Q: What does PBEsol give for AlPSe$_4$ (I$\bar{4}$, #82)?
A: The Debye temperature from elastic constants is 207.7 K.

Q: What does HSE12 give for Cu2ZnZrSe4 (I-42m)?
A: The calculated minimum direct energy gap is 2.152 eV.

Task: estimate the r2SCAN result for HfRhPtAu (Pmmm).
Answer: electronic density of states near the Fermi level (within about 0.2 eV) 0.086 states/eV per atom

Q: What does HSE06 give for SrMgPdSi$_2$ (F222, #22)?
A: The calculated band-gap energy is 0.00 eV.

Task: estimate the optPBE-vdW result for WMoRu$_2$ (Pmmm, #47) (on the lattice of WMoPt2).
Answer: electronic density of states near the Fermi level (within about 0.2 eV) 1.290 states/eV per atom and average band velocity magnitude at E$_F$ 4.151 10⁵ m/s

In experiments on Bi2Te3 (R-3m), the volume is 33.87 Å³/atom (diffraction).
Q: What does HSE06 give for Bi$_2$Te$_3$ (P2$_1$/m, #11)?
A: The volume is 37.7 Å³ per atom.

Q: What does HSE06 give for Rb$_4$ClBr$_3$ (Pm$\bar{3}$m, #221) (+1.2% uniaxial strain along [110])?
A: The volume is 41.3 Å³ per atom.

Task: estimate the HISS result for Sn$_4$MgSe$_2$Te$_3$ (R3m, #160) (on the lattice of Pb4MgSe2Te3).
Answer: calculated minimum direct energy gap 0.619 eV

Task: estimate the SCAN result for Ga$_4$N$_2$AsSb (Pmm2, #25) (remark: doubtful: it includes the strain energy of another functional's geometry).
Answer: formation energy from the elements -0.02 eV/atom

Q: What does r2SCAN+SOC give for WV$_2$TaC$_4$ (R3m, #160)?
A: The calculated band-gap energy is 0.00 eV.

Task: estimate the TM result for IrWO$_4$ (I4$_1$md, #109) (remark: doubtful).
Answer: volume 11.2 Å³ per atom

Measurements on unstrained Mn3Ge (phase not stated) find a band gap of 0 eV (a metal, no gap).
Q: What does PBEsol+DMFT give for L12 Mn$_3$Ge (Pm$\bar{3}$m, #221) (+2% biaxial strain in the (001) plane, other dimensions held)?
A: The calculated band-gap energy is 0.00 eV.

Q: What does PET-OMAD-S (machine-learned potential) give for TaNb$_2$N$_3$ (R32, #155) (remark: without LO-TO splitting)?
A: The top zone-centre optical mode is 546 cm⁻¹.

Q: What does HSE12+SOC give for Cd2Y6Ga3Si (I4mm)?
A: The calculated band-gap energy is 0.00 eV.

Q: What does LDA give for Zr$_2$InN (R$\bar{3}$m, #166)?
A: The lowest zone-centre optic mode frequency (negative when imaginary) is 92.53 cm⁻¹.

Q: What does LDA give for Rb2AuI (R-3m) (remark: doubtful)?
A: The orientationally averaged effective hole mass (harmonic average) is 3.930 m₀.